Simulation summary

Task: estimate the MACE-MPA-0 (machine-learned potential) result for GaAlO3 (R-3).
Answer: ΔE relative to the R32 configuration -1.406 meV/atom

Q: What does PBEsol give for PbSnZr2O6 (R3m)?
A: The formation energy per atom is -2.57 eV atom⁻¹.

Q: What does PBE+U give for Eu2Sb5Si3Zr2 (P-4m2, no. 115)?
A: The net spin moment is 1.21 μB per atom.

Q: What does MS2 give for ORuS (Cmmm, no. 65)?
A: The electronic DOS in a window of about ±0.2 eV centered on the Fermi energy is 0.479 states/eV per atom.

Task: estimate the PBEsol result for Ba2CaHf3O9 (P-3m1, no. 164).
Answer: formation energy per atom -3.36 eV atom⁻¹

Q: What does CHGNet 0.3.0 (machine-learned potential) give for α-Ta (under biaxial strain of -1% in the (001) plane)?
A: The strain energy Es is 1.280 meV/atom and the ⟨σ∥⟩ (tension positive) is -1.139 GPa.

Q: What does PBEsol give for CuFeSe2 (P-42m) (-3% biaxial strain in the (001) plane)?
A: The a-axis length is 5.186 Å, the cell length c is 5.482 Å, the theoretical density is 6.247 g/cm^3, the mean nearest-neighbor separation is 2.354 Å, the smallest first-neighbour distance of copper is 2.388 Å and the d_max from Cu to its first coordination shell is 2.741 Å.
As measured, unstrained CuFeSe2 (eskebornite, Pm-3m) has a density of 5.35 g/cm³ (directly measured).

Q: What does PBE+D3(BJ) give for BiCuNa2 (Fm-3m, no. 225) (at 8 gigapascals)?
A: The electronic DOS in a window of about ±0.2 eV centered on the Fermi energy is 0.392 states/eV per atom and the average Fermi velocity is 6.492 10⁵ m/s.

Task: estimate the r2SCAN+D3(BJ) result for HfO8Si2Ta (C2/m, no. 12) (-2.25% biaxial (100) strain at constant perpendicular cell length).
Answer: mean nearest-neighbor separation 1.754 Å, smallest first-neighbour distance of tantalum 1.952 Å and d_max from Ta to its first coordination shell 2.026 Å

Q: What does PBEsol give for Al2HfO6Sn (R3, no. 146)?
A: The average electron effective mass is 0.78 m0.

Q: What does PBE give for wurtzite CdTe (P63mc, no. 186)?
A: The theoretical density is 5.492 g/cm^3, the mean nearest-neighbor separation is 2.866 Å, the a-axis length is 4.676 Å, the cell length c is 7.666 Å and the ⟨dNN⟩ (Cd site, 4-fold coordination) is 2.867 Å.
Experiment gives it a density of 5.9 g/cm³ (wurtzite, 300 K) and a = 4.57, c = 7.47 Å.

Task: estimate the PBEsol result for cubic GeTe (Fm-3m, no. 225).
Answer: G_Hill 46.74 GPa, Hill-averaged Young's modulus 110.0 GPa, elastic modulus C11 175.8 GPa, elastic modulus C12 -2.74 GPa and elastic modulus C44 29.37 GPa
Experiment gives GeTe (R3m) a shear modulus of 20 GPa (resonant ultrasound spectroscopy at room temperature) and a Young's modulus of 50.9 GPa (resonant ultrasound spectroscopy at room temperature).

Q: What does rigid-ion Morse (force field) give for GeO4Ti (Cmmm, no. 65)?
A: The volume per atom is 9.9 Å3/atom.

Task: estimate the PBE+U result for KMn11O17 (R3m, no. 160).
Answer: largest atomic spin magnetic moment 4.540 μ_B

Q: What does MACE-MPA-0 (machine-learned potential) give for CaCNi3 (Pm-3m)?
A: The G_Hill is 40.62 GPa, the Hill-averaged Young's modulus is 111.6 GPa, the elastic modulus C11 is 240.0 GPa, the elastic modulus C12 is 101.5 GPa, the elastic modulus C44 is 27.99 GPa and the ν_VRH is 0.374.

Task: estimate the optB88-vdW result for Al3AsSb2 (I-4m2, no. 119).
Answer: formation energy per atom -0.36 eV atom⁻¹

Q: What does PET-OMAD-S (machine-learned potential) give for BiTe (Fm-3m, no. 225) (under biaxial strain of +1% in the (110) plane)?
A: The strain energy Es is 0.567 meV/atom and the ⟨σ∥⟩ (tension positive) is 0.258 GPa.

Q: What does PBE+U give for As2Ba2NiO8 (C2/m, no. 12)?
A: The calculated gap between occupied and unoccupied bands at the sampled k-points (may overestimate the band gap, reported as 0 below 0.1 eV) is 2.70 eV.

Q: What does LDA give for Cd3PbSe4 (Cm, no. 8)?
A: The calculated band gap Eg is 0.91 eV.

Task: estimate the PBE result for Cu2Zn (I4/mmm, no. 139) (under biaxial strain of -1% in the (001) plane) (remark: without LO-TO splitting).
Answer: highest-frequency Γ mode without LO–TO splitting 188 cm-1

Task: estimate the PBE result for NbW2 (I4/mmm, no. 139).
Answer: volume per atom 16.7 Å3/atom

Q: What does PBEsol give for NiPtSi2Ta2 (P21/m, no. 11)?
A: The average Ta-site bond length (first coordination sphere) is 2.846 Å.

Q: What does PBE+D3 give for AlAsIn7P7 (Pm, no. 6)?
A: The formation energy per atom is -0.30 eV atom⁻¹.

Task: estimate the PBEsol result for rutile-type F2Ni (under biaxial strain of +2% in the (001) plane) (remark: doubtful).
Answer: strain energy Es 2.821 meV/atom and ⟨σ∥⟩ (tension positive) 2.340 GPa